HISS run on MnPtNi2N (P4/mmm) finished: highest spin magnetic moment among all atomic sites = 3.739 Bohr magnetons
r2SCAN+D3(BJ) run on AlScCl6 (R3), isolated sheet, 1 ML finished: average distance from each atom to its closest neighbor = 2.348 Å, thickness excluding van der Waals radii = 2.726 Å, lattice constant a = 6.163 Å
PET-OMat-S (machine-learned potential) run on MnCu3La2Ge4 (P-4m2), neutral V_La, vs. pure elements, 30 atoms/cell finished: defect formation energy = 4.06 eV
PBEsol run on eta-carbide-type Cu3Ti3O, Cd_Ti, 1 of 12 replaced finished: mean density of states in a window of roughly ±0.4 eV centred on E_F = 0.827 states/eV per atom
r2SCAN run on (110) GaCuAuSc surface (F-43m), film thickness 11.2 Å finished: mean density of states in a window of roughly ±0.2 eV centred on E_F = 0.436 states/eV per atom
r2SCAN run on PdBa2Ge, film with its surfaces parallel to the (11-20) planes, thickness: approx. 9 Å, indexing: ordered cell finished: computed energy gap = 0.00 eV
r2SCAN run on Sc2HfN3 (P-3m1), neutral Sc vacancy, 24-atom cell finished: mean density of states in a window of roughly ±0.4 eV centred on E_F = 0.102 states/eV per atom
HSE03 run on (10-10) Sn4InCu2Au surface (P-3m1), film thickness 11.3 Å finished: computed energy gap = 0.00 eV
HSE06 run on InPt7 (Fm-3m) finished: mean density of states in a window of roughly ±0.4 eV centred on E_F = 0.790 states/eV per atom
r2SCAN run on LaRu2Al2B (P4/mmm) finished: mean density of states in a window of roughly ±0.4 eV centred on E_F = 0.371 states/eV per atom
LDA run on In3Ga2Sb5 (I-4m2), (100) surface, 6.7 Å film finished: conduction band minimum below the vacuum level = 4.67 eV
MACE-MPA-0 (machine-learned potential) run on L12-ordered Cu3Ag finished: mean atomic volume = 13.6 A^3/atom
r2SCAN run on Cu3BaS3 (R-3) finished: lattice constant a = 6.703 Å, unit-cell edge length c = 22.08 Å
r2SCAN run on Ti4Pb3SrO12 (Amm2), neutral O_i, vs. pure elements, 40 atoms/cell finished: defect formation energy = 1.55 eV
r2SCAN run on Ga2InN3 (Pmn2_1), Sn_In, 1 of 4 replaced finished: substitutional energy = 1.14 eV
WC run on Cu2NiCo (P3m1) finished: mean density of states in a window of roughly ±0.4 eV centred on E_F = 0.872 states/eV per atom, spin polarization P close to the Fermi level = -56.20 %, highest spin magnetic moment among all atomic sites = 1.642 Bohr magnetons
HISS run on (010) BiSn2AgNi3 surface (Cm), film thickness 8.3 Å finished: computed energy gap = 0.00 eV
HSE06 run on ZnIn2Se4 (P-42m) finished: mean atomic volume = 27.6 A^3/atom; vs measured: ZnIn2Se4 (I-4): volume 26.60 Å³/atom (diffraction)
r2SCAN run on RhIr2Nb (P4/mmm), neutral Ir_Nb, vs. pure elements, 32 atoms/cell finished: defect formation energy = 3.56 eV
r2SCAN run on Mn4GeS8 (R-3m), neutral N interstitial, 26-atom cell, from the pure elements finished: defect formation energy = 2.69 eV
PBEsol run on AuPdO2 (P6_3/mmc), neutral V_Pd, 32-atom simulation cell finished: mean density of states in a window of roughly ±0.4 eV centred on E_F = 0.478 states/eV per atom
HSE06 run on GaCaAsO (P6_3mc) finished: mean atomic volume = 19.0 A^3/atom
HSE06 run on TiMnS4 (P2/m), sheet, 2 layers finished: highest spin magnetic moment among all atomic sites = 3.347 Bohr magnetons
PBEsol run on spinel Mg2SiO4, Bi_Mg, dopant: Bi, 25% (remark: doubtful: the moment doesn't fit the electron count, so bands are partly filled on this k-mesh) finished: cell spin magnetic moment = 0.787 Bohr magnetons, highest spin magnetic moment among all atomic sites = 0.147 Bohr magnetons